Calculated properties

Calculations on full-Heusler Ru2TiGe with r2SCAN (remark: doubtful: the gap is so narrow that the bands may be crossed or inverted) yield a calculated minimum direct band gap of 0.397 eV.
Calculations on the (110) surface of OsSr2H6 (Fm-3m, No. 225) (8.0 Å thick) with GW (G₀W₀@r2SCAN) yield a calculated minimum direct band gap of 3.093 eV.
Calculations on the (010) surface of YCuO3 (Pbcm) (12.1 Å film) with HSE06 yield a calculated minimum direct band gap of 2.472 eV.
With r2SCAN+D4, we obtain for the (11-20) surface of GaRbSbH (P3m1, No. 156) (6.5 Å thick) a calculated minimum direct band gap of 1.317 eV.
With HSE06, we obtain for Pb2Na2S3 (C2/m, No. 12) a calculated minimum direct band gap of 2.135 eV.
With HISS, we obtain for the (11-20) surface of ZnCaAsH (R-3m, No. 166) (6.1 Å thick) a calculated minimum direct band gap of 2.139 eV.
Calculations on the (001) surface of Bi2Ba4S (C2/m, No. 12) (8.4 Å thick) with WC yield a calculated minimum direct band gap of 0.748 eV.
With HSE06, we obtain for a (010)-oriented slab of CaO3 (thickness ~9 Å, Se replacing the outermost O atoms) a calculated minimum direct band gap of 3.100 eV.
With HSEsol+SOC, we obtain for the (11-20) surface of AlInPSb (R3m, No. 160) (4.2 Å thick) a calculated minimum direct band gap of 2.201 eV.
With HSEsol, we obtain for a (11-20)-oriented slab of Rb3HCl2 (roughly 9 Å in thickness, a {110} face of the cubic parent, outermost rubidium substituted with thallium) a calculated minimum direct band gap of 3.656 eV.
With PBEsol, we obtain for the (100) surface of Ag2GaBS4 (I-4) (13.7 Å film) a calculated minimum direct band gap of 1.173 eV.
With HISS, we obtain for TaKO3 (R-3, No. 148) a calculated minimum direct band gap of 7.185 eV. Measurements on TaKO3 (Pm-3m) find a smallest direct gap of 4.15 eV (295 K, spectroscopic ellipsometry).
Calculations on the (11-20) surface of delafossite CuScO2 (R-3m, No. 166) (8.0 Å thick) with LDA yield a calculated minimum direct band gap of 2.274 eV. Measurements on bulk CuScO2 (3-layer polytype, R-3m) find an optical gap of 3.88 eV (powder, UV-vis absorption spectra).
Calculations on a sheet of In3Ga3STe5 (Cm) (1 layer) with HSE06+D3(BJ) yield a calculated minimum direct band gap of 1.871 eV and a directionally averaged hole effective mass (harmonic mean) of 0.440 mₑ.
With HSE06, we obtain for the (100) surface of LaMgNO (Pca21, No. 29) (5.7 Å thick) a calculated minimum direct band gap of 2.417 eV.
Calculations on the (010) surface of ScLa3O6 (Amm2, No. 38) (14.0 Å thick) with HSE12s+SOC (remark: doubtful: the cell's symmetry or starting geometry may have kept it from a lower structure) yield a calculated minimum direct band gap of 3.894 eV.
With HSE12s, we obtain for Ru2HfGe (Fm-3m, No. 225) a calculated minimum direct band gap of 0.708 eV.
With HSE06, we obtain for the (11-20) surface of Y2AsSb (P63/mmc) (8.3 Å film) a calculated minimum direct band gap of 0.808 eV.
With HSEsol, we obtain for the (100) surface of Li2ZrO3 (Cmmm) (8.4 Å film) a calculated minimum direct band gap of 5.628 eV. Measurements on bulk Li2ZrO3 (C2/c) find a smallest direct gap of 5.5 eV (powder, UV-vis diffuse reflectance).
Calculations on the (11-20) surface of Mg2SrF6 (P-31m, No. 162) (7.9 Å thick) with HSEsol yield a calculated minimum direct band gap of 8.117 eV.
With PBEsol, we obtain for the (100) surface of TiWO4 (P21212, No. 18) (4.6 Å thick) a calculated minimum direct band gap of 0.249 eV.
Calculations on LaAt3 (Cmcm, No. 63) with HSE06+D3(BJ) yield a calculated minimum direct band gap of 2.403 eV and a directionally averaged hole effective mass (harmonic mean) of 0.441 mₑ.
With HSE12s+SOC, we obtain for Ge2Sb4STe7 (Pm) (remark: doubtful: the gap is so narrow that the bands may be crossed or inverted) a calculated minimum direct band gap of 0.114 eV.
With HSE06, we obtain for the (11-20) surface of Zn2CdMg2Se5 (R3m, No. 160) (8.2 Å thick) a calculated minimum direct band gap of 2.928 eV.
With r2SCAN, we obtain for KN3 (R-3m) a calculated minimum direct band gap of 4.978 eV.
Calculations on the (001) surface of YWN3 (C2/c) (8.7 Å film) with r2SCAN yield a calculated minimum direct band gap of 1.884 eV.
With HSE06, we obtain for the (10-10) surface of CdO (P63/mmc, No. 194) (10.0 Å thick) a calculated minimum direct band gap of 1.677 eV. In experiments on bulk CdO (Fm-3m), the smallest direct gap is 2.28 eV (100 K, thermoreflectance).
With HSE06, we obtain for the (100) surface of TaHfScO6 (P42nm, No. 102) (4.8 Å thick) a calculated minimum direct band gap of 5.667 eV.
With HISS+SOC, we obtain for the (001) surface of KCsO (C2/m, No. 12) (13.5 Å thick) a calculated minimum direct band gap of 1.883 eV.
With r2SCAN, we obtain for the (001) surface of InRbPo (Cmcm, No. 63) (5.5 Å thick) a calculated minimum direct band gap of 1.373 eV.
With TASK, we obtain for the (110) surface of PbCO2Cl (C2/m, No. 12) (16.6 Å thick) a calculated minimum direct band gap of 4.218 eV.
Calculations on the (100) surface of Sn2Pb3Se5 (Immm, No. 71) (8.5 Å thick) with PBEsol yield a calculated minimum direct band gap of 0.830 eV.